DFT results

With HSE06@PBE, we obtain for InAlN2 (space group R3m, #160) a calculated E_g (direct) of 1.771 eV. Experiment gives Al0.5In0.5N (alloy, wurtzite, P63mc) an optical gap of 2.56 eV (film, sputtered on sapphire, degenerate n-type 10^20-10^21 cm-3, Burstein-Moss shifted).

With HSE06@PBE, we obtain for InGaAlSb3 (space group Imm2, #44) a calculated E_g (direct) of 0.876 eV.

Calculations on AlBCO (space group P3m1, #156) with HSE yield a calculated E_g (direct) of 3.009 eV.

With GLLB-SC, we obtain for WMoSe3Te (space group P2/m, #10) a calculated E_g (direct) of 1.358 eV.

With PBE+D3(BJ)+U, we obtain for the (10-10) surface of wurtzite ZnO (space group P63mc) (11.2 Å film) a calculated E_g (direct) of 1.455 eV. In the lab, bulk ZnO (P63mc) shows a band gap of 3.37 eV (powder, 10 K, photoluminescence).

With HSE06@PBE, we obtain for In2SbI (space group P63mc, #186) a calculated E_g (direct) of 1.361 eV.

With PBE+D4, we obtain for strontium dihydride (space group Fm-3m, #225) a calculated E_g (direct) of 2.832 eV.

With PBE+D3(BJ), we obtain for the CsGeBr2Cl(010) surface (space group Cm, #8) (16.0-Å-thick slab) a calculated E_g (direct) of 1.907 eV.

Calculations on the wurtzite zinc monoselenide(10-10) surface (space group P63mc, #186) (10.5-Å-thick slab) with HSE06@PBE yield a calculated E_g (direct) of 2.693 eV. As measured, bulk ZnSe (P63mc) has a band gap of 2.79 eV (single crystal, 295 K, photoconductivity maximum).

With HSE06@PBE, we obtain for a slab cut parallel to the (001) plane of calcium dichloride (approximately 10 Å thick, with Sr on the outermost Ca sites) a calculated E_g (direct) of 5.973 eV.

With r²SCAN, we obtain for TiGeO4 (space group Pmn21, #31) a calculated E_g (direct) of 2.070 eV.

Calculations on the 2H-aluminum monophosphide(11-20) surface (3.9-Å-thick slab) with HSE yield a calculated E_g (direct) of 3.189 eV. Experimentally, bulk AlP (F-43m) has a smallest direct gap of 3.62 eV.

Calculations on Sb4Se3Te3 (space group Pm, #6) with HSE06@PBE (remark: doubtful: the step to a band edge, which was taken from another method's bands, may not hold here) yield a calculated E_g (direct) of 0.242 eV.

With rVV10, we obtain for a two-dimensional structure of boron nitride (space group P-6m2, #187) (4-layer stack) a calculated E_g (direct) of 4.468 eV. Experiment gives BN (hexagonal (layered), P63/mmc) a smallest direct gap of 6.42 eV (film, 300 K, photocurrent excitation spectroscopy).

Calculations on a two-dimensional structure of SnGe2S3Se3 (space group P31m, #157) (1L) with r2SCAN+rVV10 yield a calculated E_g (direct) of 1.187 eV.

With GGA-PBEsol, we obtain for InGaAl2O6 (space group P-3m1, #164) a calculated E_g (direct) of 2.805 eV.

Calculations on the (11-20) surface of Ga3P2As (space group P3m1) (5.8 Å film) with HSE06@PBE yield a calculated E_g (direct) of 1.268 eV.

Calculations on a two-dimensional structure of InGaSSe (space group R3m, #160) (2-layer stack) with PBE0@PBE yield a calculated E_g (direct) of 2.614 eV.

Calculations on sodium bismuth disulfide (space group R-3m, #166) with GGA-PBEsol yield a calculated E_g (direct) of 1.543 eV. Experiment gives NaBiS2 (alloy, Fm-3m) a band gap of 1.4 eV (nanostructure, optical absorption).

With PBE0@PBE, we obtain for the Ge2N2O(110) surface (space group Cmc21, #36) (14.8-Å-thick slab) a calculated E_g (direct) of 4.475 eV.

With PBE0@PBE, we obtain for a two-dimensional structure of CdPbO2 (space group P4mm, #99) (2-layer stack) a calculated E_g (direct) of 4.216 eV.

Calculations on 2H-carborundum with r²SCAN yield a calculated E_g (direct) of 4.469 eV. Measurements on SiC (3C, F-43m) find a smallest direct gap of 6.0 eV (298 K).

Calculations on α-SnS (space group Pnma) with GLLB-SC yield a calculated E_g (direct) of 1.821 eV. Measurements on it find a smallest direct gap of 1.3 eV (orthorhombic, approximate).

With r²SCAN, we obtain for Al2PAs (space group R3m, #160) a calculated E_g (direct) of 2.620 eV.